Computed values

compound & symmetry & system & measured & method & V/N [A^3/atom] \\
\hline
CdLaAsSe & P3m1 & - & - & r2SCAN+rVV10 & 28.9 \\
Al2AgNaO4 & Pc & - & - & r2SCAN+rVV10 & 12.4 \\
In2Sc6N5 & P6_3/mmc & - & - & r2SCAN+rVV10 & 14.1 \\
Cu2BaO2 & I4_1/amd & - & volume = 16.48 Å³/atom (diffraction) & HSE06 hybrid DFT & 16.6 \\
Ba6Cm2Mo3O18 & R-3 & - & - & r2SCAN+U & 15.2 \\
Mo8Al3N16 & P2/m & - & - & r2SCAN meta-GGA & 10.7 \\
Ag2TeO4 & Fd-3m & - & - & r2SCAN meta-GGA & 14.8 \\
Al7Te10 & R32 & spin-unpolarized & - & r2SCAN+rVV10 & 32.2 \\
ThPb2O4 & R-3m & - & - & r2SCAN+U & 19.2 \\
RbLaIr4Ge2Si2 & P4/mmm & - & - & r2SCAN meta-GGA & 20.5 \\
Cs4NbAlSb4 & I222 & - & - & r2SCAN+rVV10 & 43.0 \\
Hg4Sc5B8 & P-3m1 & - & - & r2SCAN meta-GGA & 13.6 \\
Ca2SrO3 & P-3m1 & - & - & r2SCAN meta-GGA & 14.8 \\
Bi2W10Ti4KRb & P4mm & spin-unpolarized & - & r2SCAN+rVV10 & 21.1 \\
CuSr2AsTe & P6_3/mmc & - & - & r2SCAN+rVV10 & 27.4 \\
Tl2GeO3 & R-3m & no spin & - & HSE06 hybrid DFT & 24.4 \\